Calculated properties

At the DFT-PBEsol level, a 2D slab of ordered Sb2S1.5Se0.5Te (uniaxial strain εxx = +2%, x ∥ shortest lattice vector) shows an E_strain of 2.248 meV/atom and a uniaxial stress (tension positive) of 1.280 N/m.

According to DFT (LDA), wurtzite ZnO [P6_3mc, no. 186] has a V/N of 11.5 Å³ per atom. In experiments on it, the volume is 11.90 Å³/atom (298 K, diffraction).

According to HSE06@PBE, Li3PS4 [I-42m] (at 5 GPa) has a theoretical band gap of 3.65 eV.

According to DFT (r2SCAN), ThAl [Cmcm, no. 63] (+2.4% [100] uniaxial strain) has a theoretical band gap of 0.00 eV.

At the DFT-PBE level, Hf4MnPb2 [I4/mcm, no. 140] shows a V/N of 23.4 Å³ per atom.

At the DFT-PBE level, a 2D slab of VSSe shows a highest spin moment of any atom of 0.765 μ_B.

According to DFT (LDA), Sn2C3Si3 [P3m1] has a density of states within about 0.2 eV of the Fermi energy of 0.204 states/eV per atom.

According to revPBE, CoAg [P-6m2] (spins alternating (10-11) planes) has a theoretical band gap of 0.00 eV.